Calculated properties

formula	space group	method	remark	ΔHf [eV/atom]	experiment
TiSi2	I4/mcm	LDA	doubtful: it includes the strain energy of another functional's geometry	-0.11	TiSi2 (Fddd): formation enthalpy = -170 kJ/mol (give or take 0.029, by high-temperature calorimetry)
AlBNAs	R3m	PBEsol	-	-0.62	-
LaNi2B2C	I4/mmm	TPSS	doubtful: it includes the strain energy of another functional's geometry	-0.47	-
K2MgCl4	I4/mmm	PBE	-	-1.97	-
Hf3VN4	P4/mmm	r2SCAN	doubtful: it includes the strain energy of another functional's geometry	-1.83	-
ordered In0.5Al0.5N	P3m1	LDA	-	-0.83	-
Ta3HfC4	Pm-3m	PBE	-	-0.75	-
ordered Mg0.5Zn0.5Se	P3m1	SCAN	doubtful: it includes the strain energy of another functional's geometry	-1.09	-
NaZnGe	P4/nmm	r2SCAN	-	-0.13	-
ordered Cd0.5Zn0.5Se	P-4m2	PBE	-	-0.66	-
CoNiSn2	P4/mmm	r2SCAN	-	0.24	-
TiMoC	R3m	RPBE	-	-0.44	-
TaWMo	I4mm	SevenNet-0 (machine-learned potential)	-	-0.22	-
AuPd2In	P3m1	PET-OMat-S (machine-learned potential)	-	-0.08	-
Ta2MoN3	P-6m2	LDA	-	-1.31	-
δ-Al3Ni2	-	LDA	-	-0.65	formation enthalpy = -282.6 kJ/mol, or -0.5858 eV/atom (δ)